Formula & Symmetry & System & expt. & Theory & Remark & Volume [Å³/atom] \\
\hline
ordered Cd$_{0.625}$Hg$_{0.125}$Zn$_{0.25}$S & P3m1, No. 156 & - & - & PBEsol & - & 23.4 \\
L12 Ni$_{3}$Fe & - & biaxially strained by +2.4% in the (001) plane & unstrained Ni3Fe (Pm-3m): volume 11.14 Å³/atom (diffraction) & HSE12s & - & 11.8 \\
CaSn$_{2}$Sb & P4/mmm, No. 123 & biaxially strained by -3% in the (001) plane & - & r2SCAN+D3(BJ) & - & 26.0 \\
silica & I$\bar{4}$2d, No. 122 & uniaxially strained by +1% along [110] & unstrained SiO2 (P3221): volume 12.56 Å³/atom (diffraction) & BKS (force field) & doubtful & 17.0 \\
Sc$_{6}$In$_{4}$GaSn & I4/mmm, No. 139 & - & - & r2SCAN & - & 21.7 \\
La3Sc2P4As & Immm & - & - & HSE06 & - & 24.6 \\
Au3Sn6Bi2Sb & C2/m & - & - & PBEsol & - & 25.8 \\
ordered Ba$_{0.5}$Ca$_{0.5}$ZrO$_{3}$ & Imm2, No. 44 & - & - & PBEsol & - & 13.7 \\
Fe$_{2}$AlSi & P4/mmm, No. 123 & biaxially strained by -3.6% in the (100) plane & - & HSE06 & - & 10.1 \\
YZnSi & I41md & - & - & N12 & - & 18.7 \\
ordered YSc$_{0.5}$In$_{0.5}$N$_{2}$ & P4/mmm, No. 123 & biaxially strained by +3% in the (001) plane & - & vdW-DF3-opt1 & - & 13.9 \\
ordered Ga$_{0.5}$Al$_{0.5}$P$_{0.75}$Sb$_{0.25}$ & C2, No. 5 & at 6 gigapascals & - & BEEF-vdW & - & 21.4 \\
MgHg5Se2Te4 & Cm & at 2 GPa & - & PBEsol & - & 30.9 \\
Rh$_{2}$CuAl$_{3}$ & Cmmm, No. 65 & - & - & PBEsol & - & 13.1 \\
SnGe4C & Imm2 & at 3 GPa & - & r2SCAN & - & 19.8 \\
CaMgSn$_{2}$O$_{6}$ & Imm2, No. 44 & - & - & r2SCAN & - & 11.9 \\